* MnP-type nickel monosilicide, uniaxial strain ε = -1.2% along [001]: DFT (PBE) (remark: without LO-TO splitting) highest zone-center phonon frequency 396 cm-1; vs measured: NiSi (Pnma): highest zone-centre phonon 398 cm⁻¹ (film, Raman scattering at room temperature)
* BiInCa4 (No. 99): DFT (r2SCAN) theoretical band gap 0.0 eV
* ZnCdSeTe (No. 160), biaxially strained by -0.8% in the (0001) plane: DFT (PBE) lattice constant a 4.333 Å, lattice constant c 21.48 Å, density 5.483 g/cm³, mean distance to the nearest neighbour 2.571 Å, shortest distance from Te to its first shell of neighbours 2.660 Å, longest distance from Te to its first shell of neighbours 2.842 Å
* Ni10EuP2 (No. 129): PBE+U largest spin moment on one atom 6.640 μB
* YSi2 (P6/mmm): DFT (LDA) (remark: without LO-TO splitting) highest zone-center phonon frequency 429 cm-1
* NbHfN2 (No. 156): DFT (PBEsol) density of states within about 0.2 eV of the Fermi level 0.667 states/eV per atom, mean Fermi velocity 2.839 10⁵ m/s
* SnCdO2 (No. 99): PBE+D3(BJ) formation energy -1.0 eV/atom
* Al2GaInN4 (No. 8), biaxially strained by +1% in the (001) plane: DFT (PBEsol) volume 12 Å³/atom